DFT results

DFT (PBEsol) predicts that monoclinic Cd2MgO3 (space group Cc, monoclinic) has a highest zone-centre vibration of the computed cell of 519.5 cm⁻¹. DFT (r2SCAN) gives orthorhombic Ba2P2Zn (space group Ibam, orthorhombic) a highest zone-centre vibration of the computed cell of 271.3 cm⁻¹. DFT (r2SCAN) predicts that trigonal Cu2KNaSe2 (space group P-3m1, trigonal) has a highest zone-centre vibration of the computed cell of 216.2 cm⁻¹. HSE06+D3 predicts that trigonal S4Se2Zr3 (space group P31m, trigonal) has a highest zone-centre vibration of the computed cell of 328.1 cm⁻¹. MACE-MPA-0 (machine-learned potential) gives L12 triiron aluminide a highest zone-centre vibration of the computed cell of 326.2 cm⁻¹. DFT (PBEsol) predicts that orthorhombic HgSe2TeZn2 (space group Imm2, orthorhombic) has a highest zone-centre vibration of the computed cell of 201.2 cm⁻¹. As measured, Ru (P63/mmc) has a longitudinal speed of sound of 6.75 km/s (single crystal) and a Debye temperature of 600 K (0 K). As measured, Ru (hcp, P63/mmc) has a Poisson's ratio of 0.25 and a transverse speed of sound of 3740 m/s. DFT (r2SCAN) gives cubic elemental ruthenium (space group Fm-3m, cubic) a highest zone-centre vibration of the computed cell of 139.9 cm⁻¹, a Poisson's ratio (Hill average) of 0.260, a longitudinal speed of sound in a polycrystal of 6.914 km/s, a transverse speed of sound in a polycrystal of 3.939 km/s and an elastic Debye temperature of 546.0 K. PET-MAD-S 1.6 (machine-learned potential) predicts that Pb4CdTe3Se2 (space group C2/m) has a highest zone-centre vibration of the computed cell of 131.3 cm⁻¹.